DFT results

crystal  symmetry  functional  volume [Å³ per atom]  experiment
elemental selenium  P3121  PBE+D3(BJ)  24.4  volume 27.10 Å³/atom (diffraction)
SnCdS2  P4/mmm  DFT-PBEsol  21.6  -